DFT results

Formula  Space group  System  Method  V/N [Å3/atom]  measured
Ti₂CN  R3̄m, rhombohedral  -1% (0001) biaxial strain  CHGNet 0.3.0 (machine-learned potential)  9.8  -
MgLaLuO₄  I4mm, tetragonal  -  MACE-MPA-0 (machine-learned potential)  12.7  -
CsTlCl₃  Fm3̄m, cubic  uniaxial strain ∥ [110]: -1%  PBEsol  33.5  -
Zr₄C₃N  R3̄m, rhombohedral  -0.8% (101̄0) biaxial strain  MACE-MPA-0 (machine-learned potential)  12.8  -
Li2In  Cmcm  -  PBE  18.8  -
ordered Ge₀.₁₂₅Sn₀.₈₇₅  P4̄3m, cubic  uniaxial strain ∥ [110]: +1.6%  GFN1-xTB (tight binding)  32.8  -
calcite-type NiCO₃  -  +0.5% (0001) biaxial strain  PBE  9.3  unstrained NiCO3 (R-3c): volume = 8.98 Å³/atom (diffraction)
FeCo₆Pt₇  P4/mmm, tetragonal  at 5 GPa  EAM (force field)  12.6  -
ordered Sc₀.₅In₀.₅N  C2/m, monoclinic  -  PBEsol  11.9  -
cubic perovskite PbSnO3  Pm-3m  -  PBEsol+U+SOC  13.5  PbSnO3 (Fd-3m): volume = 15.39 Å³/atom (diffraction)
PbGeSbAs  R3m, rhombohedral  -  LDA  27.0  -
Fe3TeO6  R3  -  SevenNet-0 (machine-learned potential)  11.6  -